Computed values

* Ge3Se2S [P-3m1]: r2SCAN+rVV10 elastic shear modulus 21 GPa, modulus of elasticity 52 GPa
* NdY2Ta3O12 [C2/c]: DFT (r2SCAN) elastic shear modulus 72 GPa, modulus of elasticity 188 GPa
* beryllium diphosphide [Pna21]: DFT (r2SCAN) elastic shear modulus 66 GPa, modulus of elasticity 158 GPa
* LN [Pna21]: DFT (r2SCAN) elastic shear modulus 60 GPa, modulus of elasticity 140 GPa [observed: LiNbO3 (R3c): shear modulus = 68 GPa, Young's modulus = 170 GPa]
* Ni2RuIr2 [C2/m]: r2SCAN+rVV10 elastic shear modulus 158 GPa, modulus of elasticity 408 GPa
* Co2PtAl3 [P-3m1]: DFT (r2SCAN) elastic shear modulus 102 GPa, modulus of elasticity 257 GPa
* CmFeB [P4/nmm]: DFT (r2SCAN) elastic shear modulus 30 GPa, modulus of elasticity 78 GPa
* lutetium hydride oxide [P21/c]: DFT (r2SCAN) elastic shear modulus 52 GPa, modulus of elasticity 133 GPa
* RbB2PO6 [Pna21]: DFT (r2SCAN) elastic shear modulus 34 GPa, modulus of elasticity 74 GPa
* Li4TeO5 [I4/m]: DFT (r2SCAN) elastic shear modulus 57 GPa, modulus of elasticity 134 GPa
* α-quartz silicon dioxide: DFT (r2SCAN) elastic shear modulus 44 GPa, modulus of elasticity 96 GPa [observed: shear modulus = 44.3 GPa (295 K, Voigt-Reuss-Hill average of measured elastic constants), Young's modulus = 76 GPa (quartz, single crystal, whisker, along whisker axis)]
* Co4PtGa5 [P4/mmm]: DFT (r2SCAN) elastic shear modulus 68 GPa, modulus of elasticity 182 GPa
* Ca4MgIr [F-43m]: DFT (r2SCAN) elastic shear modulus 15 GPa, modulus of elasticity 39 GPa
* TlHg3Cd3SnSb3Se12 [R3]: r2SCAN+rVV10 elastic shear modulus 8 GPa, modulus of elasticity 21 GPa
* Ir2Te5 [P-1]: DFT (r2SCAN) elastic shear modulus 53 GPa, modulus of elasticity 129 GPa
* NaCd2AlTe4 [I-42m]: DFT (r2SCAN) elastic shear modulus 11 GPa, modulus of elasticity 29 GPa
* La4Sn2O [I4/mmm]: DFT (r2SCAN) elastic shear modulus 30 GPa, modulus of elasticity 78 GPa
* LiCuAsP3 [P-1]: r2SCAN+rVV10 elastic shear modulus 40 GPa, modulus of elasticity 99 GPa
* Co3Mn7O11 [P21]: r2SCAN+U elastic shear modulus 32 GPa, modulus of elasticity 89 GPa
* Ti2B2N [R-3m]: DFT (r2SCAN) elastic shear modulus 214 GPa, modulus of elasticity 509 GPa
* Tl2Pb3O4 [C2/c]: DFT (r2SCAN) elastic shear modulus 8 GPa, modulus of elasticity 21 GPa
* HgCd2 [I4/mmm]: r2SCAN+rVV10 elastic shear modulus 13 GPa, modulus of elasticity 37 GPa
* WFe2B2 [Cmmm]: DFT (r2SCAN) elastic shear modulus 164 GPa, modulus of elasticity 411 GPa
* BaBeSiSe4 [Ama2]: DFT (r2SCAN) elastic shear modulus 18 GPa, modulus of elasticity 47 GPa
* ScMgRuAu [F-43m]: DFT (PBEsol) elastic shear modulus 41 GPa, modulus of elasticity 112 GPa
* ordered Hf0.4Zr0.6B2 [P6/mmm]: DFT (r2SCAN) elastic shear modulus 245 GPa, modulus of elasticity 553 GPa
* Y2MoO6 [P2/c]: r2SCAN+U elastic shear modulus 72.6 GPa, modulus of elasticity 189 GPa
* LuCo2Si2 [P4/nmm]: DFT (r2SCAN) elastic shear modulus 73 GPa, modulus of elasticity 192 GPa
* TiTa3C2N2 [R-3m]: DFT (PBEsol) elastic shear modulus 203 GPa, modulus of elasticity 505 GPa
* AgUS3 [C2/m]: DFT (r2SCAN) elastic shear modulus 15 GPa, modulus of elasticity 38 GPa
* PtSb2Te5 [R-3m]: r2SCAN+rVV10 elastic shear modulus 22 GPa, modulus of elasticity 54 GPa
* ordered MoAlGe0.5Si0.5 [P4mm]: DFT (r2SCAN) elastic shear modulus 103 GPa, modulus of elasticity 258 GPa